compound & space group & theory & volume [Å³/atom] & observed \\
\hline
HfPtSr & P4/nmm & LAK & 28.0 & - \\
Li3TaO4 (trilithium tantalate) & C2/m & PET-MAD-S 1.6 (machine-learned potential) & 9.3 & Li3TaO4 (C2/c): volume = 9.39 Å³/atom (diffraction) \\